Computed values

compound & symmetry & case & functional & remark & result & experiment \\
\hline
Cd$_4$La$_3$YPd$_8$ & R$\bar{3}$m & - & PET-OMat-S (machine-learned potential) & - & atomic volume 22 Å³/atom & - \\
ScInGaAlS$_6$ & R3 & - & HSE06 & - & calculated energy gap 2.5 eV & - \\
cubic pyrochlore Ca$_2$Ta$_2$O$_7$ & - & +1% uniaxial strain along [110], other dimensions held & DD-RSH-CAM & - & calculated energy gap 4.5 eV & - \\
SnHg3S4 & P-43m & - & CAM-B3LYP+SOC & - & calculated minimum vertical band gap 4.107 eV & - \\
rock-salt PbTe & Fm-3m & - & GFN1-xTB (tight binding) & - & G$_{VRH}$ 49.59 GPa; polycrystalline Young's modulus (Hill) 127.0 GPa; energy relative to the NiAs-type phase -2.20 meV atom⁻¹; VRH Poisson's ratio 0.280; v$_L$ (polycrystal) 4.198 km s⁻¹; transverse elastic wave velocity in the polycrystal 2.320 km s⁻¹ & shear modulus 21.1 GPa (300 K, ultrasonic pulse-echo), Young's modulus 58 GPa, Poisson's ratio 0.26, longitudinal speed of sound 2.9 km/s (NaCl type), transverse speed of sound 1600 m/s, or 1.6 km/s (NaCl type) \\
SeOCl$_2$ & P2$_1$/m & at 0.5 GPa & BLYP+D3 & - & atomic volume 23 Å³/atom & - \\
C$_8$H$_8$ClNO$_6$ & P$\bar{1}$ & at 2 GPa & HSE06+D3 & - & maximum first-shell bond length around hydrogen 1.084 angstrom; volume strain ε$_V$ -9.729 % & - \\
ordered RhPdSb$_{0.5}$As$_{0.5}$ & P4mm & -1% uniaxial strain along [110] & HSE06 & - & DOS near E$_F$ (about ±0.2 eV) 0.122 states/eV per atom & - \\
VMoAlGe$_3$ & Cm & - & LDA & - & DOS near E$_F$ (about ±0.4 eV) 0.537 states/eV per atom & - \\
CaPbTeO$_6$ & P312 & on the lattice of SrPbTeO6 & MACE-MPA-0 (machine-learned potential) & - & G$_{VRH}$ 27.76 GPa; polycrystalline Young's modulus (Hill) 71.91 GPa; elastic stiffness coefficient c$_{11}$ 156.1 GPa; elastic stiffness coefficient c$_{12}$ 83.45 GPa; elastic stiffness coefficient c$_{13}$ 12.09 GPa; elastic stiffness coefficient c$_{33}$ 71.97 GPa & - \\
Sc$_2$Au$_2$In$_3$ & C2/m & - & PET-MAD-S 1.6 (machine-learned potential) & - & wavenumber of the lowest-lying optical phonon at the Brillouin zone centre (negative if imaginary) 49.20 cm-1 & - \\
cubic ZnO$_2$ & - & -1.5% uniaxial strain along [111] & LDA & - & calculated energy gap 2.4 eV & ZnO2 (Pa-3): band gap 4.5 eV (nanostructure, optical measurement) \\
Pb3Hg5Te8 & P3m1 & - & r2SCAN & - & ρ 6.926 g/cm3; mean distance to the closest neighbouring atom 2.907 angstrom; a-axis length 4.651 angstrom; c 33.85 angstrom; average distance from the Te site to its first coordination shell 2.941 angstrom & - \\
Cs$_2$NpBr$_6$ & Fm$\bar{3}$m & - & MS-PBEl & - & max. atomic spin moment m$_s$ 3.094 μB & - \\
Be2GeSiAs4 & I-4 & - & PET-OMat-S (machine-learned potential) & without LO-TO splitting & highest phonon wavenumber at q = 0 (without LO–TO splitting) 550 cm-1 & - \\
HfOS & P2$_1$3 & +3% uniaxial strain along [001] & PET-OMat-S (machine-learned potential) & - & E$_{strained}$ − E$_{unstrained}$ 5.884 meV atom⁻¹; applied uniaxial stress (σ > 0 for tension) 4.019 GPa & - \\
Mn2Fe5Co3 & P2/m & - & PBEsol & doubtful & atomic volume 10 Å³/atom & - \\
Cu$_3$Ag$_3$In$_2$ & R$\bar{3}$m & - & PET-OMat-S (machine-learned potential) & - & atomic volume 17 Å³/atom & - \\
Sc$_4$O & Cmce & +3.6% shear strain between [001] and [010] & optPBE-vdW & - & DOS near E$_F$ (about ±0.2 eV) 1.668 states/eV per atom & - \\
C$_4$S$_6$ & P2$_1$/c & at 3 GPa & LDA & - & directionally averaged hole effective mass (harmonic mean) 1.345 mₑ & - \\
WPd$_{12}$ & Im$\bar{3}$ & - & PBEsol & - & bulk modulus K 193 GPa & - \\
ordered AlSiTe$_{0.5}$Se$_{0.5}$ & P2/m & - & rev-vdW-DF2 & - & atomic volume 26 Å³/atom & - \\
alpha-Ta$_2$C & - & - & PBEsol & - & atomic volume 14 Å³/atom & volume 13.77 Å³/atom (293 K, diffraction) \\
SrNi$_2$O$_3$ & Cmmm & - & PBEsol+DMFT & - & calculated energy gap 1.2 eV & - \\
Au$_8$InSn$_2$ & C2/m & -2.25% biaxial strain in the (001) plane, other dimensions held & LDA & - & DOS near E$_F$ (about ±0.4 eV) 0.312 states/eV per atom & - \\
ordered Cd$_{0.8}$Zn$_{0.2}$S & I$\bar{4}$m2 & -2.4% biaxial strain in the (001) plane, other dimensions held & HSE06 & - & calculated minimum vertical band gap 2.365 eV; median optical excitation energy 7.218 eV & - \\
Zn$_2$Co$_2$CuO$_5$ & Amm2 & - & r2SCAN & - & atomic volume 10 Å³/atom & - \\
MgLi$_2$SiS$_4$ & C2 & - & HSE06 & - & strong-absorption onset (α = 10 μm⁻¹) 5.195 eV; reflectance (589 nm) 13.29 %; real part of the complex refractive index at 589 nm 2.147; extinction coefficient at 589 nm 0.000; real part of the complex refractive index at 193 nm 3.233; extinction coefficient at 193 nm 1.188 & - \\
C$_{11}$H$_7$N & P2$_1$ & - & r2SCAN+D3(BJ) & - & shortest center-to-vertex distance in the H coordination polyhedron 1.081 angstrom; maximum first-shell bond length around hydrogen 1.084 angstrom & - \\
ordered Sr$_{0.5}$Ca$_{0.5}$AgF$_4$ & I422 & - & OFR2 & doubtful: it includes the strain energy of another functional's geometry & heat of formation -2.5 eV/atom & - \\
Cd$_6$Co & R$\bar{3}$ & - & HSE12s & - & net spin moment 0.3 μ_B/atom & - \\
TiSn$_2$Pt$_2$Se$_{10}$ & C2/m & at 6 GPa & OFR2 & - & DOS near E$_F$ (about ±0.4 eV) 0.216 states/eV per atom & - \\